Computed values

Q: What does PET-OMat-S (machine-learned potential) give for molybdenum cobalt silicide (MoCoSi4) (R-3m, no. 166)?
A: The formation energy is -0.2 eV/atom.

Task: estimate the DFT-LDA result for indium gallium sulfide (InGaS2) (R3m, no. 160) (ε_biax = -2% in the (0001) plane).
Answer: electron effective mass 0.16 m_e

Task: estimate the DFT (PBE) result for a sheet of V2Se3Te (+2.4% biaxial strain in its plane).
Answer: mean distance to the nearest neighbour 2.559 Å, height between the outermost atoms 3.399 Å, shortest distance from Te to its first shell of neighbours 2.742 Å and longest distance from Te to its first shell of neighbours 2.742 Å

Task: estimate the DFT (PBE) result for dysprosium cobalt nickel silicide (DyCo8NiSi2) (I41/amd, no. 141).
Answer: formation energy -0.3 eV/atom

Task: estimate the DFT-LDA result for α-Sn (remark: doubtful).
Answer: density of states within about 0.2 eV of the Fermi level 0.076 states/eV per atom

Q: What does DFT (PBE) give for magnesium zinc oxide (MgZn2O3) (Cmc21, no. 36) (Cmc21-ordered, unlike-pair fraction 56%)?
A: The volume is 12 Å³/atom.

Q: What does DFT (PBE) give for cerium antimonide (Ce2Sb) (I4/mmm, no. 139)?
A: The density of states within about 0.2 eV of the Fermi level is 3.781 states/eV per atom, the spin polarisation near the Fermi level is 54.77 % and the largest spin moment on one atom is 0.912 μB.

Q: What does optB88-vdW give for WSeTe (P63mc) (+2% uniaxial strain along [11-20])?
A: The hole mass (harmonic mean over directions) is 0.903 m_e, the energy relative to the unstrained cell is 3.976 meV/atom and the uniaxial stress, positive in tension is 2.595 GPa.

Task: estimate the PBE+D3(BJ) result for PbZnGeS4 (R3m, no. 160).
Answer: volume 23 Å³/atom

Task: estimate the PET-OMAD-S (machine-learned potential) result for PbCdTe2 (P-6m2) (remark: doubtful: it includes the strain energy of another functional's geometry).
Answer: formation energy -0.1 eV/atom

Q: What does rVV10 give for niobium tungsten molybdenum sulfide (NbW2MoS8) (P-6m2, no. 187)?
A: The volume is 19 Å³/atom.

Q: What does PBE+D3 give for MgAg2In (Fm-3m) (-1.5% uniaxial strain along [111])?
A: The volume is 19 Å³/atom.

Task: estimate the PBE+D3(BJ) result for AlB5As6 (Amm2, no. 38).
Answer: density 3.964 g/cm³, mean distance to the nearest neighbour 1.979 Å, lattice constant a 7.025 Å, lattice constant b 3.451 Å, lattice constant c 18.33 Å and mean distance from the As site to its first shell of neighbours 1.977 Å

Experimentally, MnPtSb (F-43m) has a volume of 19.96 Å³/atom (diffraction).
Task: estimate the AM05 result for C1b MnPtSb.
Answer: volume 19 Å³/atom

Task: estimate the rev-vdW-DF2 result for magnesium lead oxide (MgPbO2) (P4mm, no. 99) (lattice fixed to that of MgSnO2).
Answer: electron effective mass 0.37 m_e

Task: estimate the WC result for zirconium niobium nitride (ZrNb2N3) (C2/m, no. 12) (remark: doubtful: it includes the strain energy of another functional's geometry).
Answer: formation energy -1.4 eV/atom

Task: estimate the DFT (PBE) result for Fe3Co2Ni intermetallic (Cmmm, no. 65) (ε_biax = +1.5% in the (010) plane) (remark: doubtful).
Answer: energy relative to the unstrained cell 4.371 meV/atom

Q: What does GLLB-SC give for barium calcium titanium oxide (BaCaTi2O6) (P4/mmm, no. 123) (ε_biax = +1.5% in the (110) plane)?
A: The electron effective mass is 0.77 m_e.

Q: What does DFT (PBEsol) give for Mn3CuZn4 intermetallic (Cmmm, no. 65)?
A: The magnetic moment is 1.0 μB/atom.

Task: estimate the DFT (PBE) result for CoAg3 intermetallic (P-6m2, no. 187) (ε_biax = +1% in the (0001) plane).
Answer: magnetic moment 0.5 μB/atom

Task: estimate the DFT (PBE) result for hafnium zirconium aluminum carbide (Hf3Zr3Al6C10) (P3m1, no. 156) (ε_biax = +3% in the (11-20) plane).
Answer: volume 13 Å³/atom

Q: What does SevenNet-0 (machine-learned potential) give for quaternary Heusler VMnCoAl (F-43m, no. 216)?
A: The formation energy is -0.4 eV/atom.

Q: What does SevenNet-l3i5 (machine-learned potential) give for LaIr3Si2 (P6/mmm)?
A: The formation energy is -1.0 eV/atom.

Q: What does DFT (PBE) give for tungsten molybdenum telluride (WMoTe4) (Pm, no. 6) (ε_biax = +3% in the (001) plane)?
A: The density of states within about 0.4 eV of the Fermi level is 0.364 states/eV per atom.

Task: estimate the DFT (r2SCAN) result for VMoSSe3 (P3m1) (remark: doubtful: it includes the strain energy of another functional's geometry).
Answer: formation energy -0.8 eV/atom

Q: What does PW91 give for MnPdCoPt5 intermetallic (Pmm2, no. 25)?
A: The formation energy is -0.2 eV/atom.

Task: estimate the MACE-MPA-0 (machine-learned potential) result for cubic VO ((110) biaxial strain, ε_∥ = +3%, ε_⊥ = 0).
Answer: energy relative to the unstrained cell 20.91 meV/atom and mean in-plane stress, positive in tension 10.77 GPa

Q: What does WC give for luberoite (Pt5Se4)?
A: The density of states within about 0.4 eV of the Fermi level is 0.341 states/eV per atom.

Task: estimate the MACE-MPA-0 (machine-learned potential) result for strontium iron oxide (Sr3Fe2O5) (Immm, no. 71) (ε_biax = -0.5% in the (001) plane).
Answer: volume 15 Å³/atom

Q: What does DFT (PBE) give for nickeline (NiAs) (P63/mmc, no. 194) (ε_biax = -0.8% in the (0001) plane)?
A: The lowest optical phonon at the zone centre (negative if imaginary) is 116.1 cm⁻¹.

Q: What does GFN1-xTB (tight binding) give for Ge6Si5C (P3m1) (-1.6% biaxial strain in the (11-20) plane)?
A: The density of states within about 0.4 eV of the Fermi level is 0.150 states/eV per atom.

Task: estimate the DFT-LDA result for lutetium titanium oxide (Lu2Ti2O7) (Fd-3m, no. 227) (lattice fixed to that of Lu2Hf2O7).
Answer: calculated band gap 2.4 eV